According to GLLB-SC, ordered In0.25Ga0.75N (Amm2) (-1.5% (010) biaxial strain) has a mean electron mass of 0.13 m_e.
At the PBE+D3(BJ) level, MoWNb2S8 (Pmm2) shows a density of states within about 0.4 eV of the Fermi level of 0.438 states/eV per atom, a shear modulus (Hill average) of 35.00 GPa, a Young's modulus (Hill average) of 87.38 GPa and a Poisson's ratio (Hill average) of 0.248.
At the DFT-LDA level, L12-ordered CuAu3 shows a volume of 15.5 Å³/atom. Experiment gives it a volume of 17.07 Å³/atom (diffraction).
According to r2SCAN meta-GGA, ordered Sn0.25Si0.75C (Cm) has a volume of 11.8 Å³/atom.
According to GGA-PBEsol, GaIn2PAs2 (P3m1) (remark: without LO-TO splitting) has a top optical phonon of 315 cm-1.
At the GGA-PBE level, nordenskiöldine (CaB2SnO6) shows a theoretical band gap of 3.79 eV.
At the LAK level, AlB2-type MgB2 (P6/mmm) shows a density of states within about 0.2 eV of the Fermi level of 0.213 states/eV per atom and a mean Fermi velocity of 8.821 10⁵ m/s.
At the r2SCAN meta-GGA level, ZrRbCsF6 (P-3m1) (-1.5% [1-100] uniaxial strain) shows a lattice constant a of 6.214 Å, a lattice constant c of 9.773 Å, a density of 4.261 g/cm³, a mean distance to the nearest neighbour of 2.231 Å, a shortest distance from Cs to its first shell of neighbours of 2.990 Å and a longest distance from Cs to its first shell of neighbours of 3.237 Å.
At the GGA-PBE level, Ni3Pd3GeSi2 (P-6) (+0.5% (0001) biaxial strain) shows a volume of 13.2 Å³/atom.
At the GGA-PBEsol level, WTi5C3 (Cm) (under +3.38% shear between [010] and [100]) shows a mean distance to the nearest neighbour of 2.070 Å, a shortest distance from C to its first shell of neighbours of 2.047 Å and a longest distance from C to its first shell of neighbours of 2.134 Å.
According to GGA-PBE, GeMoCSn (Pmm2) has a volume of 20.0 Å³/atom.
According to GGA-PBEsol, NbZrO4 (P-4m2) has an energy of formation of -2.95 eV/atom.
At the DFT-LDA level, ReMoTe4 (Cm) (remark: doubtful: it includes the strain energy of another functional's geometry) shows an energy of formation of -0.07 eV/atom.
According to GGA-PBE, Ga2NAs (P3m1) has a volume of 17.6 Å³/atom.
According to PET-OMAD-S (machine-learned potential), ordered Zr0.5Ti0.5N (R-3m) (+3% biaxial (0001) strain at constant perpendicular cell length) has an energy relative to the unstrained cell of 31.66 meV/atom and a mean in-plane stress, positive in tension of 15.12 GPa.
At the SevenNet-0 (machine-learned potential) level, AlTiSm2O6 (R-3) shows an energy of formation of -3.22 eV/atom.
At the r2SCAN meta-GGA level, B2 AlCo (Pm-3m) (P = 3 GPa) shows a density of states within about 0.2 eV of the Fermi level of 0.337 states/eV per atom and a mean Fermi velocity of 2.989 10⁵ m/s.
At the PBE+U level, Cr2Cs6O7 (P21/c) shows a net moment of 0.00 μB/atom.
At the HSE06 hybrid DFT level, Al2Ga3N4As (R3m) shows a theoretical band gap of 0.00 eV.
At the mBJ level, BaPbHf2O6 (P4/mmm) (remark: doubtful) shows a hole mass (harmonic mean over directions) of 1.721 m_e.
According to GGA-PBEsol, SnSi3O8 (P2/m) (-0.75% uniaxial strain along [001]) (remark: without LO-TO splitting) has a top optical phonon of 920 cm-1.
According to r2SCAN+D3(BJ), ordered W0.5Mo0.5Te2 (P21/m) has a density of states within about 0.4 eV of the Fermi level of 0.260 states/eV per atom.
At the MACE-MPA-0 (machine-learned potential) level, PbHg6Te7 (R3m) shows a volume of 38.6 Å³/atom.
According to GGA-PBEsol, Ag5Ba (P6/mmm) (+1.6% (0001) biaxial strain) (remark: doubtful) has a density of states within about 0.2 eV of the Fermi level of 0.522 states/eV per atom.
At the GGA-PBE level, an ultrathin sheet of GeSb2Te4 (uniaxial strain of +4% parallel to the shortest primitive vector, no Poisson relaxation) shows a mean distance to the nearest neighbour of 2.984 Å, a height between the outermost atoms of 10.94 Å, a shortest distance from Ge to its first shell of neighbours of 2.827 Å and a longest distance from Ge to its first shell of neighbours of 2.876 Å.
At the optB88-vdW level, PtCoSi4 (P4/mmm) shows a volume of 14.9 Å³/atom.
At the DFT-LDA level, ordered WSe0.25Te1.75 (Pm) (remark: doubtful) shows a mean electron mass of 0.47 m_e.
According to DFT-LDA, YSeH (P-6m2) (-2.4% [11-20] uniaxial strain) has a lowest optical phonon at the zone centre (negative if imaginary) of 196.4 cm⁻¹.
According to GGA-PBEsol, Ta2LuScO8 (P2) (remark: doubtful: it includes the strain energy of another functional's geometry) has an energy of formation of -3.33 eV/atom.
According to GGA-PBE, AuYAg2Cl6 (Fm-3m) has a volume of 29.3 Å³/atom.
According to GGA-PBEsol, FeCa3N3 (P63/m) has a net moment of 0.00 μB/atom.
According to PW91, ordered Cd0.8Hg0.2Te (R3m) has a theoretical band gap of 0.27 eV. As measured, Cd0.8Hg0.2Te (alloy, F-43m) has a band gap of 1.05 eV (300 K, optical transmission).